{"formula": "Al3Fe3Tc2", "sg": "Immm, No. 71", "xc": "DFT-r2SCAN", "maximum local moment m_max [μB]": 2.67, "magnetic polarization J [T]": 0.00, "abs(P(E_F)) [%]": 0.00, "magnetic energy difference ΔE = E_other − E_FM (lowest-energy other order) [meV per magnetic atom]": -50}
{"formula": "CaV4O10", "sg": "P-1", "xc": "r2SCAN+U", "maximum local moment m_max [μB]": 0.64, "magnetic polarization J [T]": 0.00, "magnetic energy difference ΔE = E_other − E_FM (lowest-energy other order) [meV per magnetic atom]": -6}
{"formula": "Ru4U2Y3", "sg": "C2/m, No. 12", "xc": "DFT-r2SCAN", "maximum local moment m_max [μB]": 1.04, "magnetic polarization J [T]": 0.00, "abs(P(E_F)) [%]": 0.00, "magnetic energy difference ΔE = E_other − E_FM (lowest-energy other order) [meV per magnetic atom]": -10}
{"formula": "Ba3Fe2O6", "sg": "R-3", "xc": "DFT-r2SCAN", "maximum local moment m_max [μB]": 3.52, "magnetic polarization J [T]": 0.00, "magnetic energy difference ΔE = E_other − E_FM (lowest-energy other order) [meV per magnetic atom]": -244}
{"formula": "V3Si2O8", "sg": "Cmce", "xc": "DFT-r2SCAN", "maximum local moment m_max [μB]": 1.77, "magnetic polarization J [T]": 0.00, "magnetic energy difference ΔE = E_other − E_FM (lowest-energy other order) [meV per magnetic atom]": -118}
{"formula": "AlMgY3", "sg": "Cmcm, No. 63", "xc": "DFT-r2SCAN", "maximum local moment m_max [μB]": 0.30, "magnetic polarization J [T]": 0.00, "abs(P(E_F)) [%]": 0.00, "magnetic energy difference ΔE = E_other − E_FM (lowest-energy other order) [meV per magnetic atom]": -18}
{"formula": "Fe2CaSi2", "sg": "I4/mmm, No. 139", "xc": "DFT-r2SCAN", "maximum local moment m_max [μB]": 2.35, "magnetic polarization J [T]": 0.00, "abs(P(E_F)) [%]": 0.00, "magnetic energy difference ΔE = E_other − E_FM (lowest-energy other order) [meV per magnetic atom]": -7}
{"formula": "Ru3V2Si", "sg": "P-3m1, No. 164", "xc": "DFT-r2SCAN", "maximum local moment m_max [μB]": 0.70, "magnetic polarization J [T]": 0.00, "abs(P(E_F)) [%]": 0.00, "magnetic energy difference ΔE = E_other − E_FM (lowest-energy other order) [meV per magnetic atom]": -18}
{"formula": "OsLaO3", "sg": "Pnma, No. 62", "xc": "DFT-r2SCAN", "remark": "the magnetic order is undecided", "maximum local moment m_max [μB]": 0.50, "magnetic polarization J [T]": 0.18, "abs(P(E_F)) [%]": 79, "magnetic energy difference ΔE = E_other − E_FM (lowest-energy other order) [meV per magnetic atom]": 1}
{"formula": "ErCoRu", "sg": "Imma", "xc": "DFT-r2SCAN", "remark": "4f moments left out", "maximum local moment m_max [μB]": 1.64, "magnetic polarization J [T]": 0.00, "abs(P(E_F)) [%]": 0.00, "magnetic energy difference ΔE = E_other − E_FM (lowest-energy other order) [meV per magnetic atom]": -21}
{"formula": "CoMn3Nb2", "sg": "P6_3/mmc, No. 194", "xc": "DFT-r2SCAN", "maximum local moment m_max [μB]": 2.76, "magnetic polarization J [T]": 0.00, "abs(P(E_F)) [%]": 0.00, "magnetic energy difference ΔE = E_other − E_FM (lowest-energy other order) [meV per magnetic atom]": -52}
{"formula": "ZnLa3Si3", "sg": "Imm2, No. 44", "xc": "DFT-r2SCAN", "maximum local moment m_max [μB]": 0.20, "magnetic polarization J [T]": 0.00, "abs(P(E_F)) [%]": 0.00, "magnetic energy difference ΔE = E_other − E_FM (lowest-energy other order) [meV per magnetic atom]": -5}
{"formula": "MnThSi2", "sg": "Cmcm, No. 63", "xc": "DFT-r2SCAN", "maximum local moment m_max [μB]": 3.04, "magnetic polarization J [T]": 0.00, "abs(P(E_F)) [%]": 0.00, "magnetic energy difference ΔE = E_other − E_FM (lowest-energy other order) [meV per magnetic atom]": -21}
{"formula": "Mo2Pu2C3", "sg": "C2/m, No. 12", "xc": "DFT-r2SCAN", "maximum local moment m_max [μB]": 4.15, "magnetic polarization J [T]": 0.00, "abs(P(E_F)) [%]": 0.00, "magnetic energy difference ΔE = E_other − E_FM (lowest-energy other order) [meV per magnetic atom]": -15}
{"formula": "Ir8Fe", "sg": "I4/mmm, No. 139", "xc": "DFT-r2SCAN", "maximum local moment m_max [μB]": 3.07, "magnetic polarization J [T]": 0.17, "abs(P(E_F)) [%]": 17, "magnetic energy difference ΔE = E_other − E_FM (lowest-energy other order) [meV per magnetic atom]": 103}
{"formula": "FeCu3Na4O8", "sg": "R-3m, No. 166", "xc": "DFT-r2SCAN", "maximum local moment m_max [μB]": 3.94, "magnetic polarization J [T]": 0.00, "magnetic energy difference ΔE = E_other − E_FM (lowest-energy other order) [meV per magnetic atom]": -3}
{"formula": "Ruddlesden–Popper Ti3Gd2Na2O10", "xc": "DFT-r2SCAN", "maximum local moment m_max [μB]": 6.91, "magnetic polarization J [T]": 0.00, "magnetic energy difference ΔE = E_other − E_FM (lowest-energy other order) [meV per magnetic atom]": -1}
{"formula": "Mn2Ag3Sr4O4S4", "sg": "Ibam, No. 72", "xc": "DFT-r2SCAN", "maximum local moment m_max [μB]": 3.65, "magnetic polarization J [T]": 0.00, "abs(P(E_F)) [%]": 0.00, "magnetic energy difference ΔE = E_other − E_FM (lowest-energy other order) [meV per magnetic atom]": -4}
{"formula": "PdMn4S8", "sg": "C2/m, No. 12", "xc": "DFT-r2SCAN", "maximum local moment m_max [μB]": 3.36, "magnetic polarization J [T]": 0.00, "abs(P(E_F)) [%]": 0.00, "magnetic energy difference ΔE = E_other − E_FM (lowest-energy other order) [meV per magnetic atom]": -11}
{"formula": "Sc3Pt2", "sg": "I4/mmm", "xc": "r2SCAN+rVV10", "maximum local moment m_max [μB]": 0.38, "magnetic polarization J [T]": 0.18, "abs(P(E_F)) [%]": 20, "magnetic energy difference ΔE = E_other − E_FM (lowest-energy other order) [meV per magnetic atom]": 17}
{"formula": "chromium aluminum carbide MAX phase", "xc": "DFT-r2SCAN", "maximum local moment m_max [μB]": 1.32, "magnetic polarization J [T]": 0.00, "abs(P(E_F)) [%]": 0.00, "magnetic energy difference ΔE = E_other − E_FM (lowest-energy other order) [meV per magnetic atom]": -75}
{"formula": "MnTbSi", "sg": "Pnma, No. 62", "xc": "DFT-r2SCAN", "remark": "4f moments left out", "maximum local moment m_max [μB]": 3.65, "magnetic polarization J [T]": 0.00, "abs(P(E_F)) [%]": 0.00, "magnetic energy difference ΔE = E_other − E_FM (lowest-energy other order) [meV per magnetic atom]": -143, "experiment": "ordered moment 8.63 μB (for Tb, 2 K, powder neutron diffraction)"}
{"formula": "Mn2SiB2", "sg": "Cmmm, No. 65", "xc": "DFT-r2SCAN", "maximum local moment m_max [μB]": 2.34, "magnetic polarization J [T]": 0.00, "abs(P(E_F)) [%]": 0.00, "magnetic energy difference ΔE = E_other − E_FM (lowest-energy other order) [meV per magnetic atom]": -185}
{"formula": "Co2BiO6", "sg": "P-31m, No. 162", "xc": "r2SCAN+U", "maximum local moment m_max [μB]": 0.18, "magnetic polarization J [T]": 0.13, "abs(P(E_F)) [%]": 100, "magnetic energy difference ΔE = E_other − E_FM (lowest-energy other order) [meV per magnetic atom]": 17}
{"formula": "pyrochlore Mo2Y2O7", "xc": "r2SCANh", "maximum local moment m_max [μB]": 1.11, "magnetic polarization J [T]": 0.35, "magnetic energy difference ΔE = E_other − E_FM (lowest-energy other order) [meV per magnetic atom]": 17}
{"formula": "V3CaO8", "sg": "P2_1/m, No. 11", "xc": "r2SCAN+U", "remark": "the magnetic order is undecided", "maximum local moment m_max [μB]": 0.42, "magnetic polarization J [T]": 0.08, "magnetic energy difference ΔE = E_other − E_FM (lowest-energy other order) [meV per magnetic atom]": 0.0}
{"formula": "Ti3Sb", "sg": "Pm-3n", "xc": "DFT-r2SCAN", "maximum local moment m_max [μB]": 0.59, "magnetic polarization J [T]": 0.42, "abs(P(E_F)) [%]": 3, "magnetic energy difference ΔE = E_other − E_FM (lowest-energy other order) [meV per magnetic atom]": 14.4}
{"formula": "inverse Heusler CoFe2Si", "xc": "DFT-r2SCAN", "maximum local moment m_max [μB]": 2.81, "magnetic polarization J [T]": 1.42, "abs(P(E_F)) [%]": 13, "magnetic energy difference ΔE = E_other − E_FM (lowest-energy other order) [meV per magnetic atom]": 126, "experiment": "saturation moment per atom 1.248 μB (inverse Heusler Xa (Hg2CuTi type))"}
{"formula": "Ni2ZnO4", "sg": "I4_1/a, No. 88", "xc": "DFT-r2SCAN", "maximum local moment m_max [μB]": 0.87, "magnetic polarization J [T]": 0.34, "magnetic energy difference ΔE = E_other − E_FM (lowest-energy other order) [meV per magnetic atom]": 6}
{"formula": "Ir3Pu4Li", "sg": "Im-3m, No. 229", "xc": "DFT-r2SCAN", "maximum local moment m_max [μB]": 4.81, "magnetic polarization J [T]": 1.42, "abs(P(E_F)) [%]": 1, "magnetic energy difference ΔE = E_other − E_FM (lowest-energy other order) [meV per magnetic atom]": 75}
{"formula": "ZnCr3S6O24", "sg": "R3, No. 146", "xc": "DFT-HSE06", "maximum local moment m_max [μB]": 2.46, "magnetic polarization J [T]": 0.22, "magnetic energy difference ΔE = E_other − E_FM (lowest-energy other order) [meV per magnetic atom]": 2}
{"formula": "CrF3", "sg": "R-3c", "xc": "r2SCAN+U", "maximum local moment m_max [μB]": 2.40, "magnetic polarization J [T]": 0.00, "magnetic energy difference ΔE = E_other − E_FM (lowest-energy other order) [meV per magnetic atom]": -7, "experiment": "ordered moment 3 μB (for Cr, 4.2 K)"}